First-principles data

formula & symmetry & case & experimental value & theory & remark & result \\
\hline
Mo2CuRh & I4/mmm & - & - & DFT-PBEsol & - & cell volume per atom 13.8 Å3/atom \\
SrMg2As2O8 & R-3 & - & - & AM05 & - & mean high-frequency relative permittivity 3.168; zero-frequency electronic refractive index (directional average) 1.780; optical birefringence (extraordinary minus ordinary) -0.016 \\
rock-salt TaC & Fm-3m & -1.6% biaxial strain in the (110) plane & - & HSE03+SOC & - & mean density of states in a window of roughly ±0.2 eV centred on EF 0.257 states/eV per atom; average electron speed at the Fermi level 11.46 10⁵ m/s; ⟨σ∥⟩ (tension positive) -12.22 GPa \\
TiIr2Ga & P4/mmm & - & - & DFT-r2SCAN & - & formation energy from the elements -0.76 eV/atom \\
Ga2SiTe & I-42d & +1% uniaxial strain along [001] & - & PBEsol+D3 & - & cell volume per atom 25.4 Å3/atom \\
AgAlS2 & Pna2_1 & - & AgAlS2 (chalcopyrite, I-42d): refractive index = 2.3 & DFT-PBEsol & - & lowest zone-centre optic mode frequency (negative when imaginary) 37.97 cm-1; mean high-frequency relative permittivity 6.091; zero-frequency electronic refractive index (directional average) 2.468 \\
Sc3Ga2Al2N7 & R-3m & - & - & DFT-r2SCAN & - & cell volume per atom 9.9 Å3/atom \\
ordered HfTe0.5Se1.5 & Cm & - & - & rVV10 & - & formation energy from the elements -1.14 eV/atom \\
TeBr3 & Cm & - & - & r2SCAN+D3(BJ) & - & cell volume per atom 34.4 Å3/atom \\
ordered Rb0.5Na0.5MgAs & P4mm & - & - & BLYP & - & cell volume per atom 29.1 Å3/atom \\
ordered BaS0.25Se0.75 & Cmmm & - & - & PET-OMAD-S+D3(BJ) (machine-learned potential) & - & formation energy from the elements -2.10 eV/atom \\
CaF2 & P4_2/mnm & - & CaF2 (Fm-3m): band gap = 12.6 eV & DFT-HSE06 & - & computed bandgap 8.91 eV \\
MoTi3CN & Amm2 & - & - & PET-MAD-S 1.6 (machine-learned potential) & - & lowest zone-centre optic mode frequency (negative when imaginary) 121.5 cm-1 \\
MgCuInS3 & Cm & - & - & HISS & doubtful & harmonic average of the effective mass of holes over crystal directions 0.636 mₑ \\
Hg7S5Te2 & R3m & - & - & Stillinger-Weber (force field) & - & C44 18.15 GPa; VRH Poisson's ratio 0.356; longitudinal wave speed cL in a polycrystal 3.224 km s⁻¹; polycrystalline transverse sound velocity 1.524 km s⁻¹; Debye temperature ΘD from the average sound velocity 169.7 K \\
Au4Pb4Bi3Sb & P-43m & - & - & DFT-PBEsol & - & cell volume per atom 27.5 Å3/atom \\
Cd5MgSe3Te3 & P3m1 & - & - & PET-MAD-S 1.6+D3(BJ) (machine-learned potential) & - & formation energy from the elements -0.72 eV/atom \\
B19 TiPd & Pmma & -1.2% biaxial strain in the (100) plane & unstrained TiPd (Pm-3m): volume = 16.08 Å³/atom (diffraction) & HSE12 & - & cell volume per atom 15.2 Å3/atom \\
Ca2LaTaO6 & R-3 & - & - & SevenNet-0 (machine-learned potential) & - & G_VRH 53.15 GPa; E_VRH 138.4 GPa; C11 214.3 GPa; C12 101.4 GPa; C13 65.73 GPa; C33 170.8 GPa \\
K2TiNbO6 & Fm-3m & - & - & DFT-PBEsol & without LO-TO splitting & maximum zone-center phonon frequency (no LO-TO splitting) 823 cm-1 \\
MnP-type ZrTe & - & - & - & PBEsol+SOC & - & mean density of states in a window of roughly ±0.4 eV centred on EF 0.481 states/eV per atom \\
ordered Sr0.5Ca0.5PbTe0.5Se1.5 & Pm & - & - & evGW0@r2SCAN & - & computed bandgap 2.23 eV \\
ordered FrBa0.5Sr0.5F3 & Fm-3m & +2% biaxial strain in the (111) plane, other dimensions held & - & HSE06+BSE & - & binding energy of the lowest Q = 0 exciton 1.080 eV; excitation energy of the lowest-lying bright excitonic state 6.327 eV; refractive index at 589 nm including excitonic effects 1.554 \\
ordered Ba0.5Sr1.5Zn & P4mm & -1% uniaxial strain along [001] & - & DFT-r2SCAN & without LO-TO splitting & maximum zone-center phonon frequency (no LO-TO splitting) 115 cm-1 \\